Calculated properties

MoF3 (R32) / r2SCAN+U / shear modulus 14 GPa / elastic modulus (E) 37 GPa
Mo2SiS6 (No. 164), temperature: 300 / r2SCAN+rVV10 / isotopically pure average lattice thermal conductivity at room temperature (r2SCAN, BTE) 57.42 W/mK / 4-phonon to total scattering rate ratio for heat-carrying modes (phonon BTE, r2SCAN, 300 K) 2.0 % / phonon MFP at 50% of cumulative κ_L at room temperature from the Boltzmann transport equation with r2SCAN 121.2 nm
HgZn2BeSe4 (I-4) / r²SCAN / volume 22.6 Å³ per atom
cubic TaN / r²SCAN / α_sol (flat surface) 7 % / light transmittance τ_v of a layer of thickness 10 nm under daylight illumination 27 % / localized surface plasmon resonance quality factor −ε_1/ε_2 at 633 nm 4.88 / reflectance at 633 nm 93 % / ΔR between polarizations at 633 nm 0 points
GdMgRuB6 (No. 51) / r²SCAN / volume 10.0 Å³ per atom
ZnIn2SiN4 (No. 7) / r²SCAN / volume 12.7 Å³ per atom
spinel Zr3N4 / r²SCAN / volume 13.6 Å³ per atom; vs observed: Zr3N4 (I-43d): volume 10.94 Å³/atom (diffraction)
In4As3Se (No. 121) / r2SCAN+rVV10 / volumetric mass density 5.37 g/cm3 / energy above the convex hull of competing phases 104 meV per atom / atomisation energy per atom 3.14 eV per atom / Fermi-level density of states 0.27 per eV per atom
Ir4ZnGa2Ge3(111) surface (No. 18) / r²SCAN / surface formation energy 1.63 J/m²
Ruddlesden-Popper Sr3Mn2O7, double counting: following, kelvin: 600 / r2SCAN+DMFT at 600 K / proportion of states on the magnetic ions at the poorer edge of the DMFT band gap, defined as 0 if the gap is absent or set by a broad band 60 %
Bi2GeO5 (No. 36) / r²SCAN / magnetic moment per atom 0.00 μB per atom
MgCu2Ge (P63/mmc) / r²SCAN / ρ_el-ph (T = 300 K, lowest-resistivity direction) 14.85 μΩ-cm
KVO3 (No. 28) / r²SCAN (remark: without LO-TO splitting) / top zone-centre optical mode 1006 cm-1
PaCoPb (No. 216) / r²SCAN / computed band gap 0.42 eV
ZnInPTe (No. 160), temperature: 300 / Boltzmann equation in PET-MAD, on a structure that the potential relaxed and DFT didn't / average κ_L at room temperature (MLIP, BTE) 16.83 W/mK / largest principal value of the lattice thermal conductivity tensor at room temperature (machine learning interatomic potential, phonon BTE) 18.50 W/mK / lattice contribution to the thermal conductivity at room temperature, minimized over direction (Boltzmann equation, ML interatomic potential) 13.50 W/mK / κ_L,max/κ_L,min at room temperature (MLIP, BTE) 1.37 / isotopically pure mean κ_L at room temperature (MLIP, BTE) 17.50 W/mK / phonon ⟨Γ/ω⟩ at room temperature (MLIP, BTE) 0.60 %
Mg3GeSbN5 (No. 4) / r2SCAN+rVV10 / ΔH_f -0.64 eV per atom